Ti3Ge7WTcF32 (Cm) was studied in r2SCAN+U+rVV10, where its volume per atom equals 14 Å^3/atom.
Within r²SCAN, TaAl₃N₄ (P6₃/mmc) is found to have a volume per atom of 9 Å^3/atom.
Within r2SCAN+rVV10, Ac₅AsP₄ (P6₃/mmc) is found to have a volume per atom of 32 Å^3/atom.
ZnScPO₄F₂ (Pna2₁) was studied in HSE06, where its volume per atom equals 12 Å^3/atom.
Sr₃Ga₃Ge₂NbO₁₄ (P321) was studied in PBEsol, where its volume per atom equals 13 Å^3/atom.
Within r2SCAN+rVV10, Ca₂Cs₃F₇ (P4/mmm) is found to have a volume per atom of 20 Å^3/atom.
ErCsS₂ (R3̄m) was studied in r²SCAN, where its volume per atom equals 28 Å^3/atom.
Within r²SCAN, Cu7Sn6 (R32) is found to have a volume per atom of 18 Å^3/atom.
Within r²SCAN, Ba6Ti5OS15 (C2221) is found to have a volume per atom of 24 Å^3/atom.
chalcopyrite SnMgAs₂ was studied in r²SCAN, where its volume per atom equals 28 Å^3/atom.
PtIrCo₂ (Pmma) was studied in r²SCAN, where its volume per atom equals 13 Å^3/atom.
Within r2SCAN+rVV10, Lu2HfSnS6 (R3) is found to have a volume per atom of 23 Å^3/atom.
MnScReO7 (P-3) was studied in r2SCAN+U+rVV10, where its volume per atom equals 13 Å^3/atom.
Within r2SCAN+rVV10, Ba₄K₂O₅ (R3̄m) is found to have a volume per atom of 21 Å^3/atom.
Within r²SCAN, Ti₆MnC₃O₆ (P3̄1m) is found to have a volume per atom of 11 Å^3/atom.
indium gallium zinc oxide (P2/m) was studied in r²SCAN, where its volume per atom equals 12 Å^3/atom.
Sb₂P₃N₇ (P4̄2₁m) was studied in r2SCAN+rVV10, where its volume per atom equals 12 Å^3/atom.
Within r²SCAN, Fe₈Mn₃Si₅ (Pm3̄m) is found to have a volume per atom of 11 Å^3/atom.
Within r²SCAN, tungsten monoboride (I4₁/amd) is found to have a volume per atom of 15 Å^3/atom.
InAl4N5 (I-4) was studied in r²SCAN, where its volume per atom equals 11 Å^3/atom.
Mn₅BiPb₄Te₁₀ (C2/m) was studied in r2SCAN+rVV10, where its volume per atom equals 29 Å^3/atom.
Within r²SCAN, Al₃₉AsP₄₀ (Cm) is found to have a volume per atom of 21 Å^3/atom.
Within r2SCAN+rVV10, zinc metasilicate (P4/mbm) is found to have a volume per atom of 14 Å^3/atom. In experiments on ZnSiO3 (C2/c), the volume is 11.05 Å³/atom (diffraction).
Within r²SCAN, Co₆GeSi (P6̄m2) is found to have a volume per atom of 11 Å^3/atom.